{"compound": "RaNiCl6", "space_group": "R-3m, #166", "method": "BEEF-vdW", "remark": "without LO-TO splitting", "top zone-centre optical mode [cm-1]": 308}
{"compound": "LiGeBiSe3", "space_group": "P3m1, #156", "method": "rev-vdW-DF2", "C13 [GPa]": 23.79, "C33 [GPa]": 58.19, "C44 [GPa]": 20.20, "νH": 0.261, "longitudinal acoustic velocity (polycrystalline average) [km/s]": 3.466, "transverse sound velocity vt of the polycrystalline aggregate [km/s]": 1.970}
{"compound": "Sn", "space_group": "Cmcm, #63", "system": "(001) in-plane biaxial strain of -1.5%", "method": "DFT-r2SCAN", "strain-induced change in total energy [meV atom⁻¹]": 4.821, "average in-plane normal stress (+ tensile, − compressive) [GPa]": -1.367}
{"compound": "BaEuCu2Se2F2", "space_group": "P4mm, #99", "method": "MS-PBEl", "remark": "doubtful: it includes the strain energy of another functional's geometry", "formation energy from the elements [eV per atom]": -1.9}
{"compound": "FeCo3Pd3", "space_group": "Imm2, #44", "system": "at 12 GPa", "method": "DFT-PBEsol", "mean density of states in a window of roughly ±0.2 eV centred on EF [states/eV per atom]": 0.803, "spin polarization ratio near the Fermi energy [%]": -64.28, "maximum atom-resolved spin moment [μB]": 2.733}
{"compound": "C10H8Cl2AuI2N2", "space_group": "P-1, #2", "method": "rVV10", "formation energy from the elements [eV per atom]": -0.1}
{"compound": "NbPb2S5Se", "space_group": "P3m1, #156", "method": "rev-vdW-DF2", "mean density of states in a window of roughly ±0.2 eV centred on EF [states/eV per atom]": 0.372}
{"compound": "NbSn4", "space_group": "I-42m, #121", "method": "DFT-PBEsol", "average volume per atom [Å3/atom]": 24}
{"compound": "LuPd4", "space_group": "I4/m", "method": "DFT-HSE06", "average volume per atom [Å3/atom]": 17}
{"compound": "Hf4Fe3Co", "space_group": "P4/mmm, #123", "method": "DFT-HSE06", "remark": "doubtful: the cell isn't fully relaxed", "mean density of states in a window of roughly ±0.2 eV centred on EF [states/eV per atom]": 0.415, "spin polarization ratio near the Fermi energy [%]": -8.58, "maximum atom-resolved spin moment [μB]": 2.383}
{"compound": "Fe3Sn", "space_group": "Pm-3n, #223", "experiment": "Fe3Sn (P63/mmc): volume = 13.98 Å³/atom (diffraction)", "method": "PET-OMat-S (machine-learned potential)", "average volume per atom [Å3/atom]": 14}
{"compound": "Kr", "space_group": "Fm-3m", "method": "DFT (LDA)", "remark": "doubtful", "hole effective mass (harmonic mean over directions) [m₀]": 2.727}
{"compound": "CoAg", "space_group": "R-3m, #166", "system": "at 2 GPa", "method": "PBEsol+DMFT", "highest long-lived on-site d-electron moment in the paramagnetic (PM) phase [μB]": 1.427, "largest instantaneous d-shell magnetic moment [μB]": 1.796, "quasiparticle mass enhancement factor m*/mb": 5.245}
{"compound": "Ba2Zn2Sn", "space_group": "C2/c, #15", "method": "SevenNet-0 (machine-learned potential)", "average volume per atom [Å3/atom]": 32}
{"compound": "L12 Pd3Sn", "space_group": "Pm-3m", "method": "DFT-r2SCAN", "longitudinal acoustic velocity (polycrystalline average) [km/s]": 4.714, "transverse sound velocity vt of the polycrystalline aggregate [km/s]": 2.346, "Debye temperature from elastic wave velocities [K]": 310.5}
{"compound": "Sc3Ag2", "space_group": "I4/mmm", "method": "WC", "mean density of states in a window of roughly ±0.2 eV centred on EF [states/eV per atom]": 1.269}
{"compound": "MoWO6", "space_group": "P4mm, #99", "system": "(001) in-plane biaxial strain of -3%", "method": "TPSS", "computed band gap [eV]": 0.2}
{"compound": "TaMoW2Co8", "space_group": "P3m1, #156", "method": "DFT-HSE06", "formation energy from the elements [eV per atom]": 0.6}
{"compound": "BaCa3S4", "space_group": "Cmmm", "method": "DFT-HSE06", "computed Eg (direct) [eV]": 3.242, "Hill-averaged shear modulus GH [GPa]": 35.38, "Hill-averaged Young's modulus [GPa]": 87.27, "νH": 0.233, "longitudinal acoustic velocity (polycrystalline average) [km/s]": 5.703, "transverse sound velocity vt of the polycrystalline aggregate [km/s]": 3.364}
{"compound": "InGa2Al3As6", "space_group": "P3m1, #156", "system": "uniaxially strained by -1.6% along [11-20]", "method": "DFT-HSE06", "computed band gap [eV]": 1.4}
{"compound": "Li3Tl", "space_group": "Fm-3m, #225", "method": "DFT (LDA)", "computed band gap [eV]": 0.0}
{"compound": "Hf3AlN2", "space_group": "Immm", "method": "revTPSS", "mean density of states in a window of roughly ±0.2 eV centred on EF [states/eV per atom]": 0.292}
{"compound": "Fe3Pd", "space_group": "P2/m, #10", "experiment": "Fe3Pd (Pm-3m): volume = 13.91 Å³/atom (diffraction)", "method": "PET-OMat-S (machine-learned potential)", "average volume per atom [Å3/atom]": 13}
{"compound": "Pt2Co3", "space_group": "P-3m1, #164", "method": "DFT-PBEsol", "remark": "without LO-TO splitting", "top zone-centre optical mode [cm-1]": 261}
{"compound": "YZrNO2", "space_group": "I212121", "method": "DFT-PBEsol", "electron band mass [m₀]": 0.55}
{"compound": "Co6PtNi", "space_group": "C2/m", "method": "BEEF-vdW", "magnetization M [μ_B/atom]": 1.4}
{"compound": "Cu2CdO4", "space_group": "I41/a, #88", "system": "(001) in-plane biaxial strain of +3%", "method": "DFT-r2SCAN", "average volume per atom [Å3/atom]": 11}
{"compound": "C14H16Cl2N2O6", "space_group": "P-1, #2", "experiment": "a = 4.966, b = 7.477, c = 11.845 Å (single crystal, 180 K, single-crystal X-ray diffraction, on the paper's own axes)", "method": "r²SCAN+D3(BJ)", "a-axis length [Å]": 4.932, "b-axis lattice constant [Å]": 7.194, "lattice parameter c [Å]": 11.75, "volumetric mass density [g/cc]": 1.673, "mean nearest-neighbour distance [Å]": 1.161, "minimum first-shell distance around N [Å]": 1.019}
{"compound": "Sn3SSeTe", "space_group": "C2", "system": "C2 order with 71% unlike pairs", "method": "optB88-vdW", "formation energy from the elements [eV per atom]": -0.4}
{"compound": "Ti5Ga", "space_group": "Cmmm, #65", "method": "DFT-HSE06", "Debye temperature from elastic wave velocities [K]": 445.4}
{"compound": "CrMo2Mn6Si3", "space_group": "C2/m, #12", "method": "DFT-PBEsol", "lowest zone-center optical phonon frequency (negative if imaginary) [cm-1]": 126.8}
{"compound": "CrCo2NiN", "space_group": "P4/mmm, #123", "method": "DFT-r2SCAN", "remark": "doubtful", "formation energy from the elements [eV per atom]": 0.0}